Compound  Symmetry  System  measured  Functional  K0 [GPa]
Ga2BiAsO8  Cmmm  -  -  DFT-PBEsol  182
AlGa4Sb2As3  #8  -  -  PET-OMAD-S (machine-learned potential)  57
C2Si3Ge5  #160  -  -  PET-OMAD-S (machine-learned potential)  96
Cu8SnSi  P4/m  -  -  MACE-MPA-0 (machine-learned potential)  126
CsCl-type FeSi  -  under an applied pressure of 9 GPa  FeSi (Pm-3m): bulk modulus 225 GPa (powder, experimental equation of state to 67 GPa)  PET-OMAD-S (machine-learned potential)  284
Ta2Mn2Ir3Rh  Fmmm  -  -  DFT-PBEsol  280
TiW4  #166  -  -  DFT-PBEsol  277
Be2Zn3S4Se  #119  -  -  DFT-HSE06  80
LaY3Ag2  #123  -  -  MACE-MPA-0 (machine-learned potential)  43
In3GaP2Sb2  #12  -  -  DFT-PBEsol  66
Na2CuAg3Cl6  #5  -  -  PET-OMat-S (machine-learned potential)  26
Pb3CdS4  #12  -  -  PET-OMAD-S (machine-learned potential)  57